La2YAlO6 (space group C2/m) by LDA => formation energy -3.8 eV/atom
montroydite (HgO) by revPBE+D3(BJ) => formation energy -0.3 eV/atom; vs lab value: formation enthalpy -90.79 kJ/mol (red, single crystal, 298.15 K)
ordered SnS0.75Se0.25 (space group Cmmm, orthorhombic) by PBEsol => formation energy -0.5 eV/atom
GaS (space group I4/mcm, tetragonal) by PET-OMAD-S (machine-learned potential) => formation energy -0.5 eV/atom; vs lab value: GaS (P63/mmc): formation enthalpy -194.1 kJ/mol, or -1.006 eV/atom (298 K)
In2PAs (space group C2) by PBE+rVV10L (remark: doubtful: it includes the strain energy of another functional's geometry) => formation energy -0.2 eV/atom
MoHf2N3 (space group I4/mmm, tetragonal) by PBE => formation energy -1.2 eV/atom
Hg2Cd4SSe5 (space group P3m1, trigonal) by PBE+D3 => formation energy -0.5 eV/atom
Zr2Nb3N5 (space group R-3m) by PBE => formation energy -1.3 eV/atom
Hf2GeSiO8 (space group I-4) by PBEsol => formation energy -3.0 eV/atom
TiNi (space group P4/mmm, tetragonal) by PBE => formation energy -0.3 eV/atom; vs lab value: TiNi (CsCl type, Pm-3m): formation enthalpy -15.9 kcal/mol (298 K)
ordered Sn0.5Ge0.5O2 (space group P-421m, tetragonal) by r2SCAN => formation energy -1.8 eV/atom
InGa6Sb7 (space group R3m) by PET-OMat-S (machine-learned potential) => formation energy -0.1 eV/atom
PbAl2ZrO6 (space group I-42m) by PBE (remark: doubtful: it includes the strain energy of another functional's geometry) => formation energy -2.6 eV/atom
CrNbO4 (space group Cmmm), spins ferromagnetic by r2SCAN (remark: doubtful: it includes the strain energy of another functional's geometry) => formation energy -2.7 eV/atom
CuLaOSe (space group P4/nmm, tetragonal) by MACE-MPA-0 (machine-learned potential) => formation energy -2.1 eV/atom
La5Sb3 (space group P63/mcm, hexagonal) by PET-OMAD-S (machine-learned potential) => formation energy -1.0 eV/atom; vs lab value: formation enthalpy -853.7 kJ/mol (300 K, direct-reaction isoperibol calorimetry)
ordered Hf0.5Zr0.5N (space group P4/mmm, tetragonal) by vdW-DF-C09 (remark: doubtful: it includes the strain energy of another functional's geometry) => formation energy -2.2 eV/atom
MgTaScAs (space group Pmmn, orthorhombic) by PET-OMAD-S (machine-learned potential) => formation energy -0.1 eV/atom
Hg2ZnSe3 (space group I-4m2) by PBEsol => formation energy -0.3 eV/atom
SnPb5S4Se2 (space group C2/m, monoclinic) by rSCAN (remark: doubtful: it includes the strain energy of another functional's geometry) => formation energy -0.6 eV/atom
BaCaPd4As4 (space group I4/mmm) by r2SCAN => formation energy -0.8 eV/atom
Ta2Hf4CN5 (space group P-3m1, trigonal) by PET-OMAD-S (machine-learned potential) => formation energy -1.5 eV/atom
NbTi7 (space group Im-3m, cubic) by MACE-MPA-0 (machine-learned potential) => formation energy 0.1 eV/atom
AlIn2P3 (space group P3m1, trigonal) by PBEsol => formation energy -0.3 eV/atom
Ta2WNbSe8 (space group P3m1) by PBE (remark: doubtful: it includes the strain energy of another functional's geometry) => formation energy -0.7 eV/atom
ordered Sn0.25Ge0.25Si0.5O2 (space group P321, trigonal), P321 configuration, 0% heteroatomic pairs by MACE-MPA-0 (machine-learned potential) => formation energy -2.3 eV/atom
ordered Ba0.5Sr0.5ZrO3 (space group Amm2, orthorhombic) by PBE => formation energy -3.3 eV/atom
NbZrBaKO6 (space group F-43m, cubic) by LDA (remark: doubtful: it includes the strain energy of another functional's geometry) => formation energy -3.3 eV/atom
Ca2SiO4 (space group P63mc, hexagonal) by MACE-MPA-0 (machine-learned potential) => formation energy -3.0 eV/atom; vs lab value: Ca2SiO4 (β (larnite), P21/c): formation enthalpy -2255 kJ/mol (298.15 K)
CdBa2As2 (space group Cmc21, orthorhombic) by MACE-MPA-0 (machine-learned potential) => formation energy -0.9 eV/atom
Cr4InAuSe8 (space group F-43m, cubic) by MACE-MPA-0 (machine-learned potential) => formation energy -0.5 eV/atom
CoYSrO4 (space group Cmmm, orthorhombic), Amm2 configuration, 67% heteroatomic pairs by PBEsol => formation energy -2.5 eV/atom